| Formula | Space group | System | Method | Computed smallest direct gap [eV] | experiment |
|---|---|---|---|---|---|
| ordered SnS$_{0.5}$Se$_{0.5}$ | - | 2D slab | HSE06@PBE | 1.349 | - |
| Mo4SSeTe6 | Pm | +1% uniaxial strain along [010] | HSE06@PBE | 1.119 | - |
| MgZn2In2O6 | R3m | - | PBEsol | 0.904 | - |
| cubic ZrO2 | Fm-3m | - | revPBE | 3.931 | ZrO2 (monoclinic, P21/c): smallest direct gap 5.3 eV (electron energy loss spectroscopy) |
| Sn$_2$GeSiO$_8$ | Cmm2 | +3% equibiaxial strain in (010), other strain components zero | HSE03 | 1.975 | - |
| zinc vanadium oxide Zn$_2$V$_2$O$_7$ | C2/m | in the Zn$_2$P$_2$O$_7$ lattice | HSE03 | 3.573 | - |
| Ca2PI | R-3m | - | WC | 1.879 | - |
| Al$_2$NCl | Pmn2$_1$ | - | LDA | 0.819 | - |